DFT results

Ti2CS (P63/mmc), at 4 GPa / WC / density of states within about 0.2 eV of the Fermi energy 0.257 states/eV per atom
CrCo$_2$CuO$_4$ (#12), (001) in-plane biaxial strain of -0.5% / PBEsol / density of states within about 0.2 eV of the Fermi energy 0.240 states/eV per atom / spin polarization near the Fermi level 17.20 % / maximum site-projected spin moment 3.279 μ_B / strain-induced change in total energy 0.692 meV per atom / mean biaxial stress (tension positive) -1.923 GPa
TaNb4N5 (Cm), +3% biaxial strain in the (001) plane / PBEsol / density of states within about 0.2 eV of the Fermi energy 0.088 states/eV per atom / strain-induced change in total energy 39.88 meV per atom / mean biaxial stress (tension positive) 19.33 GPa
Si2GeSn (P-6m2) / LDA / density of states within about 0.2 eV of the Fermi energy 0.133 states/eV per atom
AuHg3 (Pm-3m) / revPBE+D3(BJ) / density of states within about 0.2 eV of the Fermi energy 0.381 states/eV per atom
SnGeO$_2$S$_2$ (#65) / PBE (remark: doubtful) / density of states within about 0.2 eV of the Fermi energy 0.129 states/eV per atom
NaCl-type AlAs / LDA+SOC / density of states within about 0.2 eV of the Fermi energy 0.399 states/eV per atom / mean Fermi speed 7.262 10⁵ m/s
Bi$_3$Ag$_4$Sb (#187) / PBE / density of states within about 0.2 eV of the Fermi energy 0.444 states/eV per atom
CaCu5-type Ni$_5$La / TPSS / density of states within about 0.2 eV of the Fermi energy 0.905 states/eV per atom / spin polarization near the Fermi level -41.91 % / maximum site-projected spin moment 0.360 μ_B
Hf4N3 (I4/mmm), -1% biaxial strain in the (001) plane / r2SCAN / density of states within about 0.2 eV of the Fermi energy 0.402 states/eV per atom / strain-induced change in total energy 4.118 meV per atom / mean biaxial stress (tension positive) -5.124 GPa
Al$_2$NiRh (#123), -3.6% biaxial strain parallel to (001), zero out-of-plane strain / PBE / density of states within about 0.2 eV of the Fermi energy 0.359 states/eV per atom / mean Fermi speed 5.383 10⁵ m/s
NbSe$_2$, 2D form, +0.5% in-plane uniaxial strain perpendicular to the shortest lattice vector / PW91 / density of states within about 0.2 eV of the Fermi energy 0.918 states/eV per atom
CuAl (#123), (110) in-plane biaxial strain of -1% / PBEsol / density of states within about 0.2 eV of the Fermi energy 0.302 states/eV per atom / mean Fermi speed 9.563 10⁵ m/s / strain-induced change in total energy 2.167 meV per atom / mean biaxial stress (tension positive) -2.753 GPa
B2 CuPd / PBEsol (remark: doubtful) / density of states within about 0.2 eV of the Fermi energy 0.705 states/eV per atom
Al$_4$AsPS$_3$ (#187) / r2SCAN / density of states within about 0.2 eV of the Fermi energy 0.130 states/eV per atom
NiCrLa$_2$O$_6$ (#148) / PBE / density of states within about 0.2 eV of the Fermi energy 0.581 states/eV per atom / spin polarization near the Fermi level 100 % / maximum site-projected spin moment 1.928 μ_B
Ti3Co3GeSi2 (P-62m), +2% uniaxial strain along [1-100] / PBE / density of states within about 0.2 eV of the Fermi energy 0.793 states/eV per atom / spin polarization near the Fermi level 3.80 % / maximum site-projected spin moment 0.154 μ_B / strain-induced change in total energy 3.359 meV per atom / uniaxial stress (tension positive) 3.989 GPa
TiSi (#65), (001) in-plane biaxial strain of -1.5% / LDA / density of states within about 0.2 eV of the Fermi energy 0.533 states/eV per atom / strain-induced change in total energy 4.729 meV per atom / mean biaxial stress (tension positive) -3.505 GPa
Cr3RuAs4 (P2/m) / rev-vdW-DF2 / density of states within about 0.2 eV of the Fermi energy 0.643 states/eV per atom / spin polarization near the Fermi level 7.28 % / maximum site-projected spin moment 2.602 μ_B
AgNb (#51) / PBE+rVV10L / density of states within about 0.2 eV of the Fermi energy 0.630 states/eV per atom / mean Fermi speed 4.497 10⁵ m/s
InS (#194), starting from the NiAs-type structure / r²SCAN+D3(BJ) / density of states within about 0.2 eV of the Fermi energy 0.326 states/eV per atom / mean Fermi speed 7.497 10⁵ m/s
AlGaFe$_4$B$_4$ (#65), spin-unpolarized / PBEsol / density of states within about 0.2 eV of the Fermi energy 0.750 states/eV per atom
Pb$_2$InAuLi$_4$ (#166) / revPBE / density of states within about 0.2 eV of the Fermi energy 0.319 states/eV per atom
NiCrAs (#189), (0001) in-plane biaxial strain of -1.2% / LAK / density of states within about 0.2 eV of the Fermi energy 0.252 states/eV per atom / spin polarization near the Fermi level 3.30 % / maximum site-projected spin moment 3.381 μ_B; vs measured: unstrained NiCrAs (P-62m): ordered moment 1.25 μB (powder, for Cr, neutron diffraction)